Calculated properties

* Li$_4$Cl$_3$Br (Pm$\bar{3}$m, cubic), biaxially strained by -1.2% in the (001) plane: PBEsol (remark: without LO-TO splitting) top optical phonon 327 cm⁻¹
* SnSTe (R$\bar{3}$m, rhombohedral): r²SCAN+D3(BJ) (remark: without LO-TO splitting) top optical phonon 299 cm⁻¹
* Ba$_3$Sr$_3$P$_3$ICl$_2$ (Cm, monoclinic), biaxially strained by -1.2% in the (001) plane: PET-OMat-S (machine-learned potential) (remark: without LO-TO splitting) top optical phonon 245 cm⁻¹
* MgHg4Se4Te (I-4m2), +3.6% biaxial strain in the (001) plane, other dimensions held: PET-OMat-S (machine-learned potential) (remark: without LO-TO splitting) top optical phonon 237 cm⁻¹
* MgCd3Zn2Se6 (P3m1): r2SCAN (remark: without LO-TO splitting) top optical phonon 311 cm⁻¹
* titanium vanadium indium carbide TiVInC (P6$_3$mc, hexagonal): PET-OMat-S (machine-learned potential) (remark: without LO-TO splitting) top optical phonon 653 cm⁻¹
* Ga$_3$PSb$_2$ (Imm2, orthorhombic): PBEsol (remark: without LO-TO splitting) top optical phonon 347 cm⁻¹
* intermetallic Nb$_6$PtAl (Pm$\bar{3}$, cubic): HSE12s (remark: without LO-TO splitting) top optical phonon 304 cm⁻¹
* rock-salt GaTe (Fm-3m), +0.75% biaxial strain in the (001) plane: PET-MAD-S 1.6 (machine-learned potential) (remark: without LO-TO splitting) top optical phonon 84 cm⁻¹ [observed: unstrained GaTe (monoclinic, C2/m): highest zone-centre phonon = 283.8 cm⁻¹ (angle-resolved polarized Raman)]
* 1T-HfTe2 (P-3m1), at 1 GPa: rVV10 (remark: without LO-TO splitting) top optical phonon 173 cm⁻¹
* MgBe2ZnS4 (P-42m): SOGGA (remark: without LO-TO splitting) top optical phonon 565 cm⁻¹
* intermetallic Sc$_3$Pd$_2$Zn (P4/mmm, tetragonal): HSE06 (remark: without LO-TO splitting) top optical phonon 272 cm⁻¹
* intermetallic ScMoV$_4$ (F$\bar{4}$3m, cubic), constrained to the ScMoCr$_4$ lattice: PBEsol (remark: without LO-TO splitting) top optical phonon 403 cm⁻¹
* NbPt2 (Immm), +3% shear strain between [100] and [001]: r2SCAN (remark: without LO-TO splitting) top optical phonon 194 cm⁻¹
* intermetallic ScNbCo$_4$ (F$\bar{4}$3m, cubic), biaxially strained by +2% in the (110) plane: HSE06 (remark: without LO-TO splitting) top optical phonon 337 cm⁻¹
* InGa$_3$P$_3$Sb (P3m1, trigonal), constrained to the InGa$_3$As$_3$Sb lattice: r2SCAN (remark: without LO-TO splitting) top optical phonon 327 cm⁻¹